Calculated properties

At the DFT-LDA level, Ga$_{2}$SeS in P$\bar{6}$m2 shows a volume of 22.2 Å³ per atom.
According to DFT (PBEsol), SnSiO$_{4}$ in P2 (+1% (001) biaxial strain) has an energy relative to the unstrained cell of 0.151 meV/atom and a mean in-plane stress, positive in tension of 0.478 GPa.
According to DFT (PBE), rock-salt PbTe in Fm$\bar{3}$m (at 1.5 GPa) has a calculated band gap of 0.64 eV. Experimentally, PbTe (rock salt, Fm-3m) at ambient pressure has a band gap of 0.19 eV (4 K, earlier experiment).
According to WC, Cs$_{2}$Ga$_{2}$SO$_{3}$ in R$\bar{3}$m has a mean electron mass of 0.22 electron masses.
According to TPSS, Cs2PbO3 in Cmc21 (remark: doubtful) has a hole mass (harmonic mean over directions) of 3.220 m_e.
According to DFT (PBE), In$_{3}$Ga$_{3}$AlAs$_{7}$ in R3m has an energy of formation of -0.29 eV per atom.
At the hybrid DFT (HSE06) level, YF$_{3}$ in Pm$\bar{3}$m (initial space group R32) shows a calculated smallest direct gap of 9.704 eV.
According to SCAN, Ca$_{2}$Mg$_{4}$AsBi$_{3}$ in Cm has a mean electron mass of 0.07 electron masses.
According to DFT (PBE), Ta2O5 in Pmmn (-0.75% uniaxial strain along [010]) has a volume of 14.1 Å³ per atom. When unstrained Ta2O5 (Pmmm) is measured, the volume is 12.73 Å³/atom (diffraction).
At the DFT (PBE) level, Pb$_{2}$HfTiO$_{6}$ in Pmm2 shows an energy of formation of -2.46 eV per atom.
According to DFT (PBEsol), CaCdZnSb$_{2}$ in P3m1 (+2% (0001) biaxial strain) has a density of states within about 0.2 eV of the Fermi level of 0.057 states/eV per atom, an energy relative to the unstrained cell of 5.407 meV/atom and a mean in-plane stress, positive in tension of 1.769 GPa.
According to GFN1-xTB (tight binding), HfTi$_{3}$O$_{8}$ in C222 (uniaxial strain ε = +0.75% along [100]) (remark: doubtful) has a mean electron mass of 1.20 electron masses.
At the SevenNet-l3i5 (machine-learned potential) level, Pd3Bi2Te2 in R-3m shows an elastic constant C44 of 24.08 GPa, a Poisson's ratio (Hill average) of 0.359, a longitudinal speed of sound in a polycrystal of 3.202 km/s, a transverse speed of sound in a polycrystal of 1.500 km/s and an elastic Debye temperature of 177.0 K.
According to HSEsol, ZnIn2SnO6 in P-6m2 has a calculated smallest direct gap of 0.173 eV.
At the DFT (PBE) level, Hf2PtNiSi2 in P21/m (on the lattice of Ti2PtNiSi2) shows a density of states within about 0.4 eV of the Fermi level of 0.311 states/eV per atom.
At the MACE-MPA-0 (machine-learned potential) level, Mo4FeSe8 in F-43m shows a bulk modulus of 84 GPa.
According to DFT (PBE), α-Ag$_{3}$VO$_{4}$ (+3% (001) biaxial strain) has a mean electron mass of 1.43 electron masses.
According to DFT (PBEsol), Zr$_{3}$Mn$_{8}$Si in P3m1 (uniaxial strain ε = -1.2% along [0001]) has a mean transverse strain of 0.410 %.
According to DFT-LDA, FeCoNi$_{2}$B$_{2}$ in Fmm2 has a density of states within about 0.2 eV of the Fermi level of 1.064 states/eV per atom, a spin polarisation near the Fermi level of -28.08 % and a largest spin moment on one atom of 1.336 μB.
At the DFT-LDA level, Sc2TaNbO8 in P2 (-1.2% uniaxial strain along [100]) shows a volume of 11.2 Å³ per atom.
According to revTPSS, YSc$_{2}$In$_{3}$N$_{6}$ in C2/m (+1% (010) biaxial strain) has a mean electron mass of 0.19 electron masses.
According to DFT (PBEsol), MnFeCoSn in F$\bar{4}$3m (uniaxial strain ε = -1.5% along [110]) has a net moment of 1.03 μB per atom. Experimentally, unstrained MnFeCoSn (F-43m) has a saturation moment per atom of 1.025 μB (5 K, SQUID-VSM magnetometry).
At the hybrid DFT (HSE06) level, cubic perovskite KCdF$_{3}$ shows a calculated band gap of 5.09 eV.
At the DFT (PBE) level, ScInO3 in R-3c shows a mean electron mass of 0.35 electron masses.
At the DFT (PBE) level, Sc$_{4}$InN$_{5}$ in R$\bar{3}$m (+1.5% (10$\bar{1}$0) biaxial strain) shows a volume of 12.1 Å³ per atom.
At the r2SCAN+D3(BJ) level, nevskite (BiSe) in P$\bar{3}$m1 (-0.5% (0001) biaxial strain) shows a volume of 29.9 Å³ per atom. When unstrained BiSe (Fm-3m) is measured, the volume is 26.87 Å³/atom (diffraction).
According to HSE06@PBE, cubic double perovskite Ba$_{2}$YNbO$_{6}$ (+0.75% (110) biaxial strain) has a calculated band gap of 4.76 eV. In the lab, unstrained Ba2YNbO6 (Fm-3m) shows a band gap of 3.8 eV (powder, diffuse reflectance).
At the PET-OMAD-S (machine-learned potential) level, MgZnSi$_{2}$O$_{6}$ in Cm (+1.5% (100) biaxial strain) shows a volume of 10.3 Å³ per atom.
At the ADP (force field) level, fcc Ni (relaxed from Fmmm) shows a bulk modulus of 181 GPa. As measured, it has a bulk modulus of 190 GPa (polycrystal, 300 K).
According to DFT (PBE), HfZrGe$_{2}$O$_{8}$ in I$\bar{4}$ (-4.5% (001) biaxial strain) has a calculated smallest direct gap of 4.649 eV.
At the HSE06@PBE level, InGa$_{7}$P$_{8}$ in P3m1 (+3% (0001) biaxial strain) shows a calculated smallest direct gap of 1.330 eV.
At the optB86b-vdW level, ScAl$_{3}$O$_{6}$ in Cm shows a calculated smallest direct gap of 4.310 eV.